First-principles data

C16 Zr₂Fe, (101) face, 6.3 Å thick film
functional: r2SCAN
surface energy per unit area: 1.94 J m⁻²

NaMnP (P4/nmm), (100) face, 5.6 Å thick film
functional: PBE
remark: doubtful: it includes the strain energy of another functional's geometry
surface energy per unit area: 0.94 J m⁻²

Sr3Zn4Sb4 (Immm)
functional: PBEsol
lowest optical phonon frequency at Γ (imaginary shown as negative): 21.31 cm⁻¹

Cr₃Fe₂ (C2/m)
functional: PET-OMat-S (machine-learned potential)
compression modulus: 157 GPa

Ni₃Sb₄ (C2/m), (001) face, 10.4 Å thick film
functional: PET-OMat-S (machine-learned potential)
surface energy per unit area: 0.29 J m⁻²

ordered PdGe₀.₅Si₀.₅ (Pmn2₁)
functional: PET-OMAD-S (machine-learned potential)
modulus of rigidity (Hill average): 53.93 GPa
Hill-averaged Young's modulus: 144.2 GPa

CuPt-ordered In₀.₅Al₀.₅P, (11-20) face, 8.1 Å thick film
functional: WC
calculated band gap: 1.47 eV
measured: In0.5Al0.5P (alloy, F-43m): smallest direct gap 2.69 eV (film, 5 K)

ordered Cd₀.₇₅Zn₀.₂₅Cl₂ (C2/m), ultrathin sheet, layer number N = 1
functional: PBE+D3(BJ)
ΔE_f: -1.14 eV atom⁻¹

In₂AlAsSb₂ (Cm), Ge substitutional on Al (Ge_Al), 1 out of 5
functional: LDA
lattice parameter a: 7.569 angstrom
unit-cell parameter b: 13.14 angstrom
c-axis lattice parameter: 4.429 angstrom
average of the 4 shortest interatomic distances from the doping site: 2.639 angstrom
volume change per atom: 0.618 %

δ′-Ti₂N (I4₁/amd), (110) face, 4.4 Å thick film
functional: PBE
density of states within about 0.2 eV of the Fermi energy: 1.255 states/eV per atom

thortveitite-type In₂Si₂O₇, neutral vacant Si site (Va_Si), 33-site supercell
functional: PBE
total spin magnetic moment of the cell: 4 μB

ZnSnBr₆ (R3), ultrathin sheet, layer number N = 1
functional: PBE+D3
calculated minimum vertical band gap: 1.800 eV

InGaN2 (Pmn21), (100) surface, 5.1 Å film
functional: HSE06@PBE
calculated minimum vertical band gap: 1.489 eV
measured: In0.5Ga0.5N (alloy, wurtzite, P63mc): band gap 1.75 eV (film, 295 K, optical absorption)

ordered Al₀.₅Ga₁.₅O₃ (Cm)
functional: revTPSS
calculated largest gap near E_F: 2.762 eV
calculated gap between the highest occupied and lowest unoccupied levels: 2.762 eV
measured: Al0.5Ga1.5O3 (alloy, monoclinic beta, C2/m): band gap 5.15 eV (film, XPS energy loss onset)

Fe₂PtPd (Pmmm), (110) face, 4.3 Å thick film
functional: WC
remark: doubtful: it includes the strain energy of another functional's geometry
surface energy per unit area: 2.15 J m⁻²

WSi₂ (Fmmm)
functional: PBE
mean atomic volume: 13.7 Å³/atom
measured: WSi2 (I4/mmm): volume 13.48 Å³/atom (diffraction)